How well do first-principles methods describe cinnabar-type HgO (P3121)?

Lattice constant a
- calculated, PBE+D3(BJ): 3.638 Å
- measured: 3.577 Å (diffraction)

Formation energy
- calculated, r²SCAN: -0.4 eV/atom
- calculated, optB86b-vdW: -0.4 eV/atom
- calculated, rev-vdW-DF2: -0.386 eV/atom
- measured: -90.33 kJ/mol, or -0.4681 eV/atom (formation enthalpy, red, hexagonal, 298 K)

Lattice constant c
- calculated, PBE+D3(BJ): 8.803 Å
- measured: 8.681 Å (trigonal)

Density
- calculated, rev-vdW-DF2: 10.58 g/cm³
- calculated, r²SCAN: 10.71 g/cm³
- calculated, PBE+D3(BJ): 10.69 g/cm³
- calculated, optB86b-vdW: 10.72 g/cm³
- measured: 11.14 g/cm³ (trigonal)
- measured: 11000 kg/m³, or 11 g/cm³ (trigonal, P3(1,2)21)